Compound, Symmetry, Case, Functional, Remark, Result, measured
AlTi₇N₈(100) surface, Fm3̄m, -, r2SCAN meta-GGA, -, ΔE_ads of undissociated H₂ at the r²SCAN level -0.16 eV, -
InBrCl₂(111) surface, Cccm, -, r²SCAN+rVV10, -, semi-local DFT ionization potential (IP) 8.30 eV; electron affinity χ from a semilocal functional 4.75 eV, -
TcBTeO₈, C222₁, -, r²SCAN+rVV10, -, magnetization M 0.00 μ_B/atom, -
Au4Hf3O8, R-3m, -, r2SCAN meta-GGA, -, cell volume per atom 15.1 Å³/atom, -
ordered Pd₂In₀.₅Al₀.₅, Pmn2₁, -, r²SCAN+rVV10, -, cell volume per atom 15.3 Å³/atom, -
NaTl2NbO4, Pmn21, -, HSE06 hybrid DFT, -, cell volume per atom 22.8 Å³/atom, -
Zn₄Be₃H₄Te₅, P1, -, r²SCAN+rVV10, -, shear modulus 26 GPa; Young's modulus of elasticity 64 GPa, -
Be₂Si₂C₃, I4̄m2, -, r2SCAN meta-GGA, -, cell volume per atom 8.8 Å³/atom, -
Gd₅IrTe₄, I4/m, -, r²SCAN+rVV10, -, bulk modulus K 56 GPa, -
chalcopyrite BeGeAs₂, -, Hᵢ, "the study of a defect (r²SCAN, against HSE06's band edges)", -, ΔE_f of the defect at midgap under optimal growth conditions for its formation 2.13 eV, -
NaSr₂Zr₅Zn₁₄, R3m, -, r²SCAN+rVV10, -, E_form -0.30 eV/atom, -
CuZn₁₀GaS₁₂, Cm, -, r²SCANh, -, cell volume per atom 19.5 Å³/atom, -
Mg₂Sn₃O₈, P1̄, -, r2SCAN meta-GGA, -, cell volume per atom 11.7 Å³/atom, -
NaInSi₂O₆ pyroxene, -, spin-restricted, r2SCAN meta-GGA, -, cell volume per atom 11.7 Å³/atom, NaInSi2O6 (C2/c): volume = 11.59 Å³/atom (diffraction)
Rh₂Ir₂Si₃As, P2₁/c, -, r2SCAN meta-GGA, -, ρ 10.77 g/cm^3; atomization energy per atom 5.98 eV/atom; D(E_F) 0.19 per eV per atom, -
Y₅Ni₁₀Al₂(051) surface, Imm2, spin-restricted, r2SCAN meta-GGA, -, surface energy per unit area 1.62 J/m^2, -
BaIrAs₂(111) surface, Cmcm, -, DFT (PBEsol), -, surface energy per unit area 0.78 J/m^2, -
Y₂HfS₅, C2/m, -, HSE06 hybrid DFT, -, cell volume per atom 26.0 Å³/atom, Y2HfS5 (Pnma): volume = 19.96 Å³/atom (diffraction)
BaLa₂ZnTe₅, I4/mcm, -, r²SCAN+rVV10, -, E_form -1.60 eV/atom, -
La10Mg5Ga2Ge3O29, P1, -, "PET-MAD corrected by r²SCAN+U, by classical dynamics", -, "activation energy of oxygen self-diffusion with 2% vacancies on the oxygen sublattice from molecular dynamics with a DFT-corrected interatomic potential 0.59 eV; log10 of the O tracer diffusion coefficient (or its upper bound) at 1200 K with 2% O vacancies, from MD with a DFT-corrected potential -6.16 cm²/s; base-10 logarithm of the partial ionic conductivity of oxygen at 1200 K with 2% of O sites unoccupied (value or upper bound) -0.48 log₁₀ of S/cm", -
LiCa3ErO5, C2, -, r²SCANh, -, ρ 4.78 g/cm^3; decomposition energy ΔE_d (compound minus competing phases) 43 meV per atom, -
Ni₇Ge₃, C2/c, -, r2SCAN meta-GGA, -, magnetization M 0.00 μ_B/atom, -
Rb₃La₃Ta₅ReO₂₁, P1, -, r²SCANh, -, cell volume per atom 15.2 Å³/atom, -
Bi9VO16, P4/n, -, r2SCAN meta-GGA, -, ionisation energy of a hydrogen-like donor 15.0 meV; effective Bohr radius of a hydrogenic donor 11.9 angstrom; static permittivity ε_s in the screened Coulomb potential of a point charge 40.6, -
Mg30SnSe32, Pm-3m, -, r²SCAN+rVV10, -, cell volume per atom 20.8 Å³/atom, -
Al₆ON₅Cl(100) surface, Cc, -, r²SCAN+rVV10, -, surface energy per unit area 0.49 J/m^2, -
Ba3CdFe4(SO4)8, P1, -, r²SCAN+U, -, shear modulus 22 GPa; Young's modulus of elasticity 55 GPa, -
Ge2Nb3Te5, Pm-3m, -, r2SCAN meta-GGA, the magnetic order is undecided, magnetization M 0.20 μ_B/atom, -
Li₂Co₃O₆, P3̄m1, -, r²SCAN+U+rVV10, -, shear modulus 67 GPa; Young's modulus of elasticity 169 GPa, -
Li₃Ag₄Cd₆In₇S₂₀, I4̄, -, r²SCAN+rVV10, -, magnetization M 0.00 μ_B/atom, -
ThMgSbN, P4/nmm, -, r2SCAN meta-GGA, -, calculated smallest direct gap 1.31 eV, -
ternary skutterudite Ge₃Ir₂S₃, -, carriers: holes, "HSE06 with spin-orbit coupling where it matters, at 300 K", -, hole density-of-states effective mass (HSE06) 0.23 m0, -